Calculated properties

With r2SCAN+rVV10, we obtain for Ba3P2O8 (space group R-3m, No. 166) a formation energy of -3.2 eV per atom. Experiment gives it a formation enthalpy of -4174 kJ/mol (298.15 K). With r2SCAN+rVV10, we obtain for MnLuSi (space group Pnma, No. 62) a formation energy of -0.7 eV per atom. With AMSET without the carriers' screening of phonons (r2SCAN's bands fitted to HSE06's, with spin-orbit coupling), we obtain for Bi6Ca5O8Cl12 (space group Immm, No. 71) a mobility of electrons at 900 K by AMSET of 1 cm²/(V s), a peak power factor with electrons at 900 K by AMSET of 1.4 μW/(cm K²), a Seebeck coefficient with 10¹⁹ electrons per cm³ at 900 K by AMSET of -458 μV/K, a peak figure of merit with electrons at 900 K for an assumed lattice of 0.12, a mobility of electrons at 900 K by AMSET along the second-best axis of 1 cm²/(V s) and a rate at which polar phonons scatter electrons in the pure crystal at 900 K of 1462.8 per ps. Calculations on Mg2ZnS3 (space group Cc) with r2SCAN meta-GGA yield a density of 2.69 g/cm³, an energy above competing phases of 31 meV/atom and a cohesive energy of 3.71 eV/atom. Calculations on 1T-GeI2 with HSE06+D3 yield a computed least direct gap of 2.49 eV, a computed band gap with spin-orbit coupling of 2.32 eV, a density of 5.35 g/cm³ and an energy above competing phases of -66 meV/atom. In the lab, it shows a band gap of 2.59 eV (optical measurement). With HSEsol, of the electrons alone, at long wavelengths, we obtain for Nb2RbPS10 (space group Pc, No. 7) a birefringence of 0.516 and a refractive index of 2.206. Calculations on Mg2Zn3Sn2 (space group R3m) with Meep, on r2SCAN+rVV10 yield a wire-grid extinction ratio at 248 nm of 16.2 dB and a wire-grid transmittance at 248 nm of 55 %. With r2SCAN+rVV10, we obtain for GaNi3Te2 (space group P63/mmc, No. 194) a magnetic moment of 0.0 μB per atom.